First-principles data

| compound | space group | theory | result | measured |
|---|---|---|---|---|
| PbCdS2 | R-3m | PET-MAD-S 1.6 (machine-learned potential) | arithmetic mean of the Voigt and Reuss shear moduli 25.35 GPa; Young's modulus E in the Hill approximation 67.47 GPa; C11 96.94 GPa; C12 52.57 GPa; C13 49.71 GPa; C33 100.6 GPa | - |
| BaNi2AsP | I4mm | MACE-MPA-0 (machine-learned potential) | arithmetic mean of the Voigt and Reuss shear moduli 31.67 GPa; Young's modulus E in the Hill approximation 82.79 GPa; C11 140.5 GPa; C12 24.88 GPa; C13 56.79 GPa; C33 89.48 GPa | - |
| cubic CaTiO3 | Pm-3m | MACE-MPA-0 (machine-learned potential) | arithmetic mean of the Voigt and Reuss shear moduli 101.2 GPa; Young's modulus E in the Hill approximation 255.6 GPa; C11 332.5 GPa; C12 104.1 GPa; C44 93.29 GPa | CaTiO3 (Pnma): shear modulus 106 GPa (ultrasonic interferometry) |
| SiO2 | R32 | PET-OMat-S (machine-learned potential) | arithmetic mean of the Voigt and Reuss shear moduli 27.68 GPa; Young's modulus E in the Hill approximation 72.69 GPa; C11 77.39 GPa; C12 29.54 GPa; C13 61.52 GPa; C33 227.8 GPa | SiO2 (P3121): shear modulus 44.3 GPa (295 K, Voigt-Reuss-Hill average of measured elastic constants); SiO2 (amorphous): Young's modulus 73 GPa (bulk) |
| ZrO2 | P42/nmc | PBE | arithmetic mean of the Voigt and Reuss shear moduli 50.73 GPa; Young's modulus E in the Hill approximation 138.1 GPa; C11 337.6 GPa; C12 210.2 GPa; C13 52.88 GPa | Young's modulus 210 GPa (tetragonal, ceramic, approximate value, Y2O3-stabilised); ZrO2 (monoclinic, P21/c): shear modulus 96.3 GPa (polycrystal, 298 K) |
| hexagonal WSi2 | - | PBEsol | arithmetic mean of the Voigt and Reuss shear moduli 157.3 GPa; Young's modulus E in the Hill approximation 386.0 GPa; C11 454.4 GPa; C12 87.04 GPa; C13 149.3 GPa; C33 440.1 GPa | WSi2 (I4/mmm): shear modulus 204 GPa; WSi2 (tetragonal, I4/mmm): Young's modulus 438 GPa |
| cubic WO3 | - | LAK | arithmetic mean of the Voigt and Reuss shear moduli 133.5 GPa; Young's modulus E in the Hill approximation 341.5 GPa; C11 658.4 GPa; C12 57.23 GPa; C44 72.03 GPa | - |
| Ge2CO2 | I-4m2 | PBE+D3(BJ) | arithmetic mean of the Voigt and Reuss shear moduli 43.93 GPa; Young's modulus E in the Hill approximation 107.5 GPa; C11 317.8 GPa; C12 2.19 GPa; C13 32.13 GPa | - |